Compound; Symmetry; System; lab value; Theory; Remark; Result
trigonal Hg5 S4 Te1; P3m1, no. 156; -; -; r²SCAN; -; "lattice parameter a 4.278 angstrom; c-axis lattice parameter 35.10 angstrom; mass per unit volume 7.515 g/cm^3; average nearest-neighbor distance 2.592 angstrom"
hexagonal Au1 O2 Rh1; P63/mmc, no. 194; -; -; TASK; doubtful; hole eff. mass (directional harmonic avg.) 3.760 m₀
LiCuGa2Se4; I-42m; +1% uniaxial strain along [100]; -; GGA-PBEsol; -; "elastic strain energy 0.280 meV atom⁻¹; stress along the uniaxial loading direction (positive for tension) 0.414 GPa"
ScAgCd2; Fm-3m; -; -; r2SCAN-L; -; volume per atom 20.0 A^3/atom
tetragonal Hf3 Te2; I4/mmm, no. 139; (001) plane strained biaxially by -0.75%; -; rVV10; -; volume per atom 25.4 A^3/atom
orthorhombic Mg1 O2 Zn1; Cmmm, no. 65; (001) plane strained biaxially by +1%; -; WC; -; volume per atom 12.6 A^3/atom
tetragonal Ag1 Mg1 Zn2; P4/mmm, no. 123; -; -; r²SCAN; -; formation energy per atom -0.06 eV atom⁻¹
orthorhombic Br3 Cl1 Ge1 Tl2; Immm, no. 71; -; -; r²SCAN; -; hole eff. mass (directional harmonic avg.) 0.145 m₀
TaZnGaGe; I-4m2; -; -; PBEsol+SOC; doubtful: it includes the strain energy of another functional's geometry; formation energy per atom -0.11 eV atom⁻¹
rhombohedral Rb4 Se1 Te1; R-3m, no. 166; -3.6% equibiaxial strain in (11-20), other strain components zero; -; evGW0@r2SCAN; -; calculated direct gap Eg,dir 3.849 eV
trigonal Ag2 Mg2 P4 Sr3; P-3m1, no. 164; (10-10) plane strained biaxially by +1%; -; HSE; -; "calculated direct gap Eg,dir 1.184 eV; elastic strain energy 1.697 meV atom⁻¹; mean in-plane stress (negative in compression) 1.145 GPa"
orthorhombic Ir1 Ni1 W2; Pmmm, no. 47; -; -; WC; -; formation energy per atom -0.12 eV atom⁻¹
rhombohedral Mo1 Ni1 O3; R-3, no. 148; (0001) plane strained biaxially by -2%; -; GGA-PBEsol; -; magnetic moment per atom 0.21 Bohr magnetons per atom
trigonal Cd6 S3 Se1 Te2; P3m1, no. 156; -; -; r²SCAN; -; volume per atom 29.0 A^3/atom
rhombohedral Na1 O2 Rh1; R3m, no. 160; -; Na1 O2 Rh1 (R-3m): volume 10.75 Å³/atom (diffraction); revTPSS; -; volume per atom 11.1 A^3/atom
CuGa3P2S2; P-4m2; -; -; SG4; -; "hole eff. mass (directional harmonic avg.) 0.338 m₀; modulus of rigidity (Hill average) 42.24 GPa; Hill-averaged Young's modulus 109.0 GPa; elastic constant C11 155.8 GPa; elastic constant C12 38.24 GPa"
Ga2AlP2N; Cm; -; -; TASK; -; electron band mass 0.20 m₀
C15 NbCr2; -; -; -; HSE; without LO-TO splitting; ω_max(Γ) 417 cm⁻¹
TaWMoP3; R3; -; -; r²SCAN; -; "lattice parameter a 5.653 angstrom; c-axis lattice parameter 9.670 angstrom; mass per unit volume 10.30 g/cm^3; average nearest-neighbor distance 2.472 angstrom"
orthorhombic As4 Ga6 P1 Sb1; Pmm2, no. 25; -; -; GFN1-xTB (tight binding); -; lowest optical phonon frequency at Γ (imaginary shown as negative) 31.12 cm⁻¹
zinc-blende ZnS; -; -; a = 5.409 Å (β, 300 K), density 4.1 g/cm³ (β (cubic), theoretical density); GGA-PBEsol; -; "lattice parameter a 5.359 angstrom; mass per unit volume 4.206 g/cm^3; average nearest-neighbor distance 2.320 angstrom"
trigonal Cu2 Ir1; P-3m1, no. 164; -; -; PET-MAD-S 1.6 (machine-learned potential); -; formation energy per atom 0.06 eV atom⁻¹
tetragonal Ag1 Ti1; P4/mmm, no. 123; -; -; EAM (force field); -; lowest optical phonon frequency at Γ (imaginary shown as negative) 138.6 cm⁻¹
Lu2Al2GaN5; R-3m; -; -; HSE; -; volume per atom 10.5 A^3/atom